Relaxed structures from a DFT study of interstitial Si in CdS (P63mc)

They can include metastable forms and reference structures, such as a clean host or a free molecule. Learned potentials proposed many of the starting structures, and made any amorphous part.

A periodic cell (Cd24S24Si, charge -1, net moment 1 μB), relaxed in HSE06:
49
Lattice="8.2872 0 -6.7361 -4.1436 7.1769 -6.7361 4.1436 7.1769 6.7361" pbc="T T T"
Cd 2.276 8.326 -10.103
S 4.101 4.558 -7.688
Si 2.075 8.775 -7.664
S 6.241 8.514 -7.615
Cd -2.131 6.135 -6.743
Cd 5.817 6.168 -6.74
Cd 4.362 9.948 -6.681
Cd 2.032 5.314 -6.435
S 3.12 7.56 -6.245
S 8.321 9.531 -4.359
S 8.366 2.476 -4.34
S 6.253 13.18 -4.338
S 4.234 2.334 -4.244
S -2.166 6.029 -4.218
S 6.1 6.034 -4.209
S 0.02 9.57 -4.174
S 4.264 9.819 -4.137
S 1.948 5.66 -3.931
Cd 2.19 8.267 -3.795
Cd 8.235 4.844 -3.523
Cd 8.226 11.892 -3.471
Cd 2.087 1.289 -3.44
Cd -2.077 8.433 -3.392
Cd 6.228 8.437 -3.415
Cd -0.245 4.693 -3.267
Cd 4.172 4.669 -3.283
Cd 4.18 12.174 -3.329
S 2.09 8.385 -1.109
S 8.28 5.033 -0.979
S 10.418 8.383 -0.959
S 2.008 1.308 -0.907
S 6.195 8.407 -0.874
S 0.042 12.011 -0.925
S -0.276 4.93 -0.768
S 4.037 4.892 -0.784
S 4.038 12.008 -0.814
Cd 1.903 6.065 -0.161
Cd 0.11 9.589 -0.176
Cd -0.035 2.525 -0.101
Cd 10.425 6.026 -0.113
Cd 4.059 9.546 -0.119
Cd 4.092 2.473 0.035
Cd 6.143 6.015 -0.036
Cd 8.345 9.409 -0.011
S 2.065 5.969 2.403
S 4.1 9.562 2.435
S 6.219 6.059 2.499
Cd 4.158 4.806 3.264
Cd 2.065 8.323 3.26

A periodic cell (Cd24S24Si, charge -2), relaxed in HSE06 with forces of up to 0.11 eV/Å left:
49
Lattice="8.2872 0 -6.7361 -4.1436 7.1769 -6.7361 4.1436 7.1769 6.7361" pbc="T T T"
Cd 4.186 5.028 -10.181
Cd 2.309 8.443 -10.105
S 4.143 4.823 -7.687
S 6.301 8.443 -7.679
S 2.205 8.298 -7.58
Cd 2.027 5.87 -6.829
Cd 4.298 2.498 -6.708
Cd 4.261 9.572 -6.728
Cd 6.068 6.057 -6.615
Cd 0.093 9.267 -6.572
S 8.792 9.948 -4.407
S 8.505 2.409 -4.268
S 1.897 5.822 -4.323
S -2.038 6.145 -4.324
S 6.243 13.271 -4.306
S 4.286 2.308 -4.188
Si 6.579 6.42 -4.22
S 4.417 9.691 -4.232
S 0.436 9.409 -4.09
Cd 0.172 11.872 -3.581
Cd 6.76 8.78 -3.452
Cd 4.122 12.063 -3.546
Cd -0.172 4.761 -3.391
Cd 8.279 4.816 -3.384
Cd -1.8 8.503 -3.432
Cd 2.72 8.034 -3.323
Cd 3.583 4.362 -3.036
S 4.899 6.397 -2.828
S 4.079 11.949 -0.988
S -0.02 11.956 -0.997
S 2.13 1.125 -0.916
S -0.112 4.799 -0.883
S 10.445 8.41 -0.868
S 8.258 4.769 -0.815
S 2.201 8.273 -0.82
S 6.398 8.598 -0.85
S 3.877 4.458 -0.487
Cd 6.032 6.018 -0.472
Cd 0.112 2.428 -0.064
Cd 10.342 5.983 -0.131
Cd 0.109 9.558 -0.148
Cd 4.242 9.569 -0.054
Cd 2.014 13.091 -0.09
Cd 1.924 5.928 0.109
S 6.25 6.02 2.232
S 4.277 9.574 2.494
S 2.211 5.965 2.608
Cd 6.303 8.277 3.273
Cd 2.201 8.359 3.324

A periodic cell (Cd24S24Si, net moment 2 μB), relaxed in HSE06:
49
Lattice="8.2872 0 -6.7361 -4.1436 7.1769 -6.7361 4.1436 7.1769 6.7361" pbc="T T T"
Si 1.264 8.033 -7.993
S 4.142 4.73 -7.674
S 6.344 8.421 -7.597
Cd 8.158 2.448 -6.762
Cd 6.088 6.053 -6.761
Cd -2.08 6.049 -6.743
S 2.808 8.064 -6.577
Cd 4.579 9.865 -6.579
Cd 2.089 5.556 -6.502
S 4.079 2.48 -4.341
S 8.337 9.592 -4.279
S 6.254 13.194 -4.349
S 8.327 2.445 -4.24
S -2.072 6.036 -4.213
S 6.186 6.029 -4.231
S 0.005 9.618 -4.233
S 4.3 9.761 -4.076
S 2.036 5.876 -4.022
Cd 6.205 1.287 -3.665
Cd 2.177 8.4 -3.678
Cd 8.291 4.85 -3.487
Cd 8.279 11.992 -3.471
Cd 2.072 1.265 -3.415
Cd -2.04 8.416 -3.378
Cd 6.29 8.404 -3.379
Cd -0.094 4.748 -3.319
Cd 4.191 4.782 -3.315
Cd 4.246 12.151 -3.25
S 2.096 8.352 -1.043
S 1.881 1.226 -0.889
S 8.281 4.851 -0.939
S 6.192 8.323 -0.858
S 10.316 8.37 -0.905
S 0.037 11.976 -0.891
S -0.106 4.829 -0.798
S 4.134 4.862 -0.802
S 4.09 11.911 -0.751
Cd 2.003 6.035 -0.095
Cd 10.388 5.981 -0.131
Cd 4.092 9.48 -0.066
Cd 8.245 9.536 -0.118
Cd 0.153 9.584 -0.08
Cd 3.857 2.528 0.019
Cd 6.242 5.968 0.049
S 2.101 6.001 2.455
S 4.124 9.583 2.473
S 6.279 6.031 2.561
Cd 4.186 4.829 3.315
Cd 2.09 8.375 3.307

A periodic cell (Cd24S24Si), relaxed in HSE06 with forces of up to 0.15 eV/Å left:
49
Lattice="8.2872 0 -6.7361 -4.1436 7.1769 -6.7361 4.1436 7.1769 6.7361" pbc="T T T"
Cd 2.17 8.283 -10.242
Cd 6.196 8.399 -10.107
Si 1.487 8.464 -7.845
S 4.173 4.698 -7.675
S 6.338 8.396 -7.595
Cd 8.088 2.473 -6.777
Cd -2.145 6.065 -6.751
Cd 6.102 6.037 -6.728
Cd 2.162 5.503 -6.457
Cd 4.656 9.87 -6.513
S 2.878 8.001 -6.376
S 6.274 13.134 -4.413
S 4.162 2.394 -4.278
S 8.309 2.42 -4.275
S 8.331 9.563 -4.32
S -2.091 6.022 -4.226
S 6.172 6.004 -4.201
S -0.051 9.607 -4.201
S 2.052 5.822 -3.987
S 4.324 9.763 -4.024
Cd 2.138 8.397 -3.726
Cd 2.05 1.291 -3.473
Cd 8.285 4.81 -3.495
Cd 8.282 11.939 -3.479
Cd 6.318 8.38 -3.355
Cd 4.199 4.705 -3.276
Cd -0.109 4.752 -3.311
Cd 4.218 12.167 -3.335
S 2.137 8.411 -1.085
S 1.76 1.211 -0.954
S 10.282 8.369 -0.96
S 8.247 4.809 -0.938
S 0.019 11.956 -0.922
S 4.096 4.822 -0.771
S -0.087 4.86 -0.796
S 6.185 8.36 -0.84
S 4.138 12.115 -0.812
Cd 10.369 5.989 -0.206
Cd 4.108 9.639 -0.152
Cd 2.033 6.096 -0.112
Cd 0.16 9.566 -0.12
Cd 6.193 5.971 0.007
Cd 8.254 9.515 -0.04
Cd 3.715 2.43 0.053
S 2.077 6 2.444
S 4.115 9.624 2.397
S 6.247 6.04 2.523
Cd 4.168 4.829 3.281
Cd 2.108 8.383 3.255

A periodic cell (Cd24S24Si), relaxed in DD-RSH-CAM:
49
Lattice="8.2872 0 -6.7361 -4.1436 7.1769 -6.7361 4.1436 7.1769 6.7361" pbc="T T T"
Cd 2.251 8.31 -10.262
Si 1.709 8.608 -7.806
S 4.126 4.669 -7.677
S 6.337 8.414 -7.616
Cd 8.183 2.438 -6.842
Cd -2.169 6.092 -6.745
Cd 6.025 6.058 -6.747
Cd 2.084 5.43 -6.465
Cd 4.655 9.857 -6.492
S 2.966 7.876 -6.345
S 6.229 13.139 -4.389
S 4.211 2.39 -4.253
S 8.372 2.437 -4.335
S 8.328 9.563 -4.329
S -2.13 6.025 -4.221
S 6.144 6.023 -4.215
S 0.003 9.619 -4.198
S 2.001 5.791 -3.998
S 4.317 9.76 -4.017
Cd 2.155 8.361 -3.714
Cd 2.084 1.29 -3.47
Cd 8.247 4.806 -3.512
Cd 8.242 11.935 -3.48
Cd -2.047 8.416 -3.4
Cd -0.162 4.727 -3.324
Cd 4.171 4.722 -3.297
Cd 6.316 8.387 -3.344
Cd 4.182 12.161 -3.314
S 2.109 8.399 -1.079
S 10.329 8.346 -0.959
S 1.928 1.248 -0.939
S 8.189 4.772 -0.944
S -0.018 11.995 -0.908
S -0.165 4.847 -0.809
S 4.048 4.921 -0.795
S 6.223 8.376 -0.825
S 4.071 12.053 -0.797
Cd 10.299 5.97 -0.179
Cd 1.928 6.087 -0.111
Cd 0.147 9.598 -0.134
Cd 4.099 9.572 -0.137
Cd 3.873 2.549 0.043
Cd 6.166 5.991 0.012
Cd 8.319 9.503 -0.021
S 2.046 5.989 2.441
S 4.121 9.587 2.414
S 6.226 6.043 2.528
Cd 4.143 4.839 3.295
Cd 2.089 8.366 3.256

A periodic cell (Cd24S24Si, charge -1, net moment 1 μB), relaxed in DD-RSH-CAM with forces of up to 0.13 eV/Å left:
49
Lattice="8.2872 0 -6.7361 -4.1436 7.1769 -6.7361 4.1436 7.1769 6.7361" pbc="T T T"
Cd 2.279 8.324 -10.121
S 4.099 4.555 -7.69
Si 2.073 8.759 -7.66
S 6.245 8.515 -7.615
Cd -2.131 6.135 -6.743
Cd 5.81 6.172 -6.74
Cd 4.371 9.947 -6.673
Cd 2.036 5.317 -6.432
S 3.128 7.563 -6.24
S 8.322 9.528 -4.362
S 8.372 2.479 -4.343
S 6.252 13.174 -4.343
S 4.235 2.335 -4.244
S -2.167 6.029 -4.217
S 6.098 6.035 -4.209
S 0.025 9.567 -4.164
S 4.263 9.822 -4.128
S 1.948 5.661 -3.925
Cd 2.196 8.264 -3.794
Cd 8.234 4.846 -3.525
Cd 8.225 11.889 -3.473
Cd 2.085 1.29 -3.442
Cd -2.076 8.432 -3.392
Cd 6.229 8.437 -3.414
Cd -0.247 4.694 -3.264
Cd 4.173 4.67 -3.28
Cd 4.178 12.177 -3.325
S 2.09 8.383 -1.117
S 8.281 5.03 -0.979
S 10.422 8.383 -0.962
S 2.005 1.308 -0.909
S 6.194 8.408 -0.872
S 0.044 12.01 -0.926
S -0.285 4.936 -0.763
S 4.035 4.894 -0.78
S 4.038 12.009 -0.809
Cd 1.898 6.066 -0.165
Cd 0.113 9.589 -0.179
Cd -0.035 2.529 -0.103
Cd 10.426 6.026 -0.117
Cd 4.056 9.546 -0.123
Cd 4.079 2.479 0.046
Cd 6.144 6.015 -0.036
Cd 8.348 9.406 -0.013
S 2.066 5.969 2.399
S 4.1 9.565 2.431
S 6.218 6.06 2.498
Cd 4.158 4.806 3.264
Cd 2.066 8.322 3.257

A periodic cell (Cd24S24Si, charge -2), relaxed in DD-RSH-CAM with forces of up to 0.11 eV/Å left:
49
Lattice="8.2872 0 -6.7361 -4.1436 7.1769 -6.7361 4.1436 7.1769 6.7361" pbc="T T T"
Cd 4.186 5.032 -10.185
Cd 2.309 8.443 -10.106
S 4.138 4.817 -7.692
S 6.3 8.444 -7.681
S 2.206 8.297 -7.58
Cd 2.026 5.869 -6.831
Cd 4.302 2.498 -6.704
Cd 4.26 9.572 -6.726
Cd 6.066 6.056 -6.629
Cd 0.095 9.264 -6.569
S 8.792 9.951 -4.408
S 8.509 2.404 -4.27
S 1.893 5.82 -4.324
S -2.039 6.151 -4.328
S 6.24 13.273 -4.308
S 4.287 2.31 -4.183
Si 6.573 6.417 -4.217
S 4.416 9.692 -4.231
S 0.446 9.404 -4.086
Cd 0.175 11.868 -3.586
Cd 4.121 12.065 -3.549
Cd -0.177 4.762 -3.394
Cd 8.287 4.807 -3.375
Cd -1.795 8.505 -3.432
Cd 6.755 8.792 -3.442
Cd 2.721 8.032 -3.324
Cd 3.581 4.368 -3.031
S 4.899 6.407 -2.824
S 4.077 11.949 -0.991
S -0.022 11.955 -1.002
S 2.133 1.125 -0.919
S -0.111 4.799 -0.885
S 10.447 8.41 -0.868
S 8.253 4.769 -0.807
S 2.202 8.272 -0.82
S 6.4 8.598 -0.841
S 3.878 4.458 -0.48
Cd 6.029 6.021 -0.471
Cd 0.11 9.558 -0.151
Cd 0.114 2.427 -0.067
Cd 10.342 5.983 -0.133
Cd 4.241 9.571 -0.052
Cd 2.012 13.09 -0.093
Cd 1.924 5.929 0.112
S 6.248 6.018 2.224
S 4.279 9.573 2.497
S 2.212 5.961 2.612
Cd 6.305 8.273 3.269
Cd 2.2 8.358 3.323

A periodic cell (Cd24S24Si, net moment 2 μB), relaxed in DD-RSH-CAM:
49
Lattice="8.2872 0 -6.7361 -4.1436 7.1769 -6.7361 4.1436 7.1769 6.7361" pbc="T T T"
Si 1.266 8.028 -7.994
S 4.141 4.729 -7.676
S 6.345 8.423 -7.596
Cd 8.16 2.449 -6.763
Cd 6.084 6.055 -6.762
Cd -2.08 6.049 -6.744
S 2.798 8.061 -6.575
Cd 4.575 9.862 -6.578
Cd 2.092 5.55 -6.492
S 6.254 13.191 -4.353
S 4.078 2.482 -4.344
S 8.337 9.591 -4.28
S 8.334 2.448 -4.241
S -2.073 6.036 -4.214
S 6.185 6.029 -4.232
S 0.008 9.618 -4.225
S 4.3 9.763 -4.074
S 2.035 5.873 -4.012
Cd 6.208 1.287 -3.685
Cd 2.179 8.398 -3.681
Cd 8.291 4.853 -3.49
Cd 8.28 11.992 -3.473
Cd 2.071 1.266 -3.416
Cd -2.039 8.415 -3.376
Cd 6.29 8.404 -3.379
Cd -0.096 4.747 -3.317
Cd 4.192 4.782 -3.313
Cd 4.247 12.152 -3.246
S 2.096 8.351 -1.05
S 1.884 1.228 -0.889
S 8.28 4.85 -0.942
S 6.191 8.322 -0.857
S 10.317 8.371 -0.905
S 0.037 11.976 -0.89
S -0.109 4.83 -0.795
S 4.135 4.865 -0.799
S 4.092 11.911 -0.746
Cd 2.002 6.036 -0.098
Cd 10.387 5.982 -0.136
Cd 4.091 9.479 -0.068
Cd 8.246 9.536 -0.12
Cd 0.156 9.583 -0.082
Cd 3.85 2.535 0.03
Cd 6.244 5.969 0.05
S 2.102 6.001 2.453
S 4.124 9.583 2.471
S 6.28 6.031 2.563
Cd 4.187 4.83 3.316
Cd 2.09 8.375 3.307

A periodic cell (Cd24S24Si), relaxed in DD-RSH-CAM with forces of up to 0.14 eV/Å left:
49
Lattice="8.2872 0 -6.7361 -4.1436 7.1769 -6.7361 4.1436 7.1769 6.7361" pbc="T T T"
Cd 2.17 8.272 -10.257
Cd 6.194 8.398 -10.101
Si 1.477 8.449 -7.843
S 4.173 4.697 -7.68
S 6.332 8.399 -7.589
Cd 8.082 2.475 -6.777
Cd -2.147 6.07 -6.752
Cd 6.095 6.04 -6.727
Cd 4.647 9.87 -6.505
Cd 2.176 5.494 -6.434
S 2.866 8.001 -6.372
S 6.274 13.122 -4.43
S 4.169 2.395 -4.279
S 8.311 2.419 -4.276
S 8.332 9.559 -4.323
S -2.092 6.023 -4.226
S 6.169 6.005 -4.199
S -0.051 9.603 -4.191
S 2.058 5.819 -3.967
S 4.322 9.762 -4.014
Cd 2.139 8.394 -3.726
Cd 2.05 1.297 -3.48
Cd 8.285 4.812 -3.503
Cd 8.281 11.936 -3.487
Cd 6.32 8.381 -3.352
Cd 4.208 4.701 -3.261
Cd -0.112 4.754 -3.306
Cd 4.222 12.169 -3.332
S 2.14 8.413 -1.087
S 1.748 1.211 -0.962
S 10.281 8.368 -0.968
S 8.243 4.805 -0.945
S 0.024 11.954 -0.925
S 4.102 4.814 -0.758
S -0.089 4.865 -0.79
S 6.183 8.364 -0.837
S 4.149 12.137 -0.807
Cd 10.368 5.985 -0.223
Cd 4.106 9.655 -0.164
Cd 2.037 6.097 -0.117
Cd 0.158 9.564 -0.125
Cd 6.199 5.975 0.01
Cd 8.257 9.514 -0.044
Cd 3.696 2.427 0.066
S 2.08 6 2.441
S 4.118 9.632 2.387
S 6.252 6.043 2.526
Cd 2.115 8.384 3.247
Cd 4.172 4.83 3.276

A periodic cell (Cd24S24Si, charge +1, net moment 1 μB), relaxed in DD-RSH-CAM:
49
Lattice="8.2872 0 -6.7361 -4.1436 7.1769 -6.7361 4.1436 7.1769 6.7361" pbc="T T T"
Cd 2.985 8.099 -11.131
S 1.853 8.44 -7.603
S 4.102 4.747 -7.515
S 6.13 8.398 -7.532
Cd 1.988 5.936 -6.824
Cd 6.167 12.991 -6.85
Cd 6.144 6.006 -6.715
Cd 8.251 9.537 -6.704
Cd 4.034 9.565 -6.713
Cd 4.146 2.373 -6.633
S 8.956 2.587 -4.6
S 2.019 6.074 -4.294
S 6.277 12.985 -4.29
S -2.131 5.992 -4.18
S 6.157 5.993 -4.188
S 8.328 9.499 -4.164
S 4.209 9.594 -4.193
S 0.149 9.582 -4.134
S 4.067 2.417 -3.991
Cd 8.166 4.676 -3.393
Cd -0.006 4.842 -3.432
Cd 4.101 11.995 -3.366
Cd 4.024 4.933 -3.337
Cd -1.844 8.332 -3.282
Cd 2.193 8.397 -3.305
Cd 6.249 8.371 -3.317
Cd 8.32 11.846 -3.304
Cd 10.368 8.351 -3.245
Si 5.924 2.503 -2.713
S 2.098 1.1 -0.884
S 8.189 4.745 -0.86
S -0.05 4.931 -0.903
S 4.007 4.812 -0.798
S 2.058 8.379 -0.79
S 6.219 8.39 -0.763
S 0 11.905 -0.846
S 4.074 11.915 -0.843
S 10.401 8.35 -0.628
Cd 0.119 2.527 -0.349
Cd 6.129 5.961 -0.051
Cd 2.022 13.112 0.035
Cd 3.936 2.464 0.142
Cd 1.998 6.032 0.133
Cd 4.12 9.546 0.056
S 6.189 5.948 2.483
S 4.11 9.586 2.607
S 2.01 5.987 2.657
Cd 4.114 4.794 3.361
Cd 6.121 8.279 3.361

A periodic cell (Cd24S24Si, charge +1, atomic moments summing to 0.5 μB), relaxed in r2SCAN+rVV10:
49
Lattice="8.2872 0 -6.7361 -4.1436 7.1769 -6.7361 4.1436 7.1769 6.7361" pbc="T T T"
Cd 4.144 4.759 -10.03
Cd 2.064 8.388 -9.991
S 6.327 8.368 -7.693
S 4.18 4.759 -7.49
S 2.126 8.313 -7.366
Cd 2.014 5.829 -6.782
Cd 6.276 6.011 -6.812
Cd 8.16 2.333 -6.681
Cd 4.343 9.511 -6.705
Cd 8.213 9.702 -6.652
Cd 6.186 13.181 -6.663
Cd 4.115 2.383 -6.591
Si 1.266 9.986 -6.115
S 1.985 5.964 -4.281
S 6.384 6.025 -4.278
S 0.183 9.417 -4.251
S 8.283 2.351 -4.155
S -2.072 5.905 -4.204
S 4.258 9.46 -4.165
S 8.296 9.565 -4.144
S 6.245 13.188 -4.118
S 4.103 2.411 -3.999
Cd 4.213 4.955 -3.746
Cd -2.059 8.298 -3.494
Cd 0.07 11.857 -3.353
Cd 4.186 11.876 -3.442
Cd 0.008 4.733 -3.331
Cd 8.358 4.748 -3.337
Cd 10.354 8.329 -3.337
Cd 2.26 8.224 -3.224
Cd 6.314 8.328 -3.195
S 3.956 5.506 -1.253
Cd 3.406 3.094 -0.989
S 1.907 1.145 -0.9
S 4.106 11.89 -0.904
S 0.036 4.716 -0.81
S 8.328 4.721 -0.812
S 10.259 8.361 -0.8
S 1.976 8.522 -0.766
S -0.034 12.034 -0.834
S 6.26 8.292 -0.685
Cd 6.16 5.767 -0.024
Cd 4.163 9.516 -0.017
Cd 2.107 13.102 0.011
Cd 1.896 6.172 0.093
S 6.246 5.891 2.512
S 4.093 9.555 2.519
S 2.149 5.926 2.571
Cd 6.085 8.255 3.273
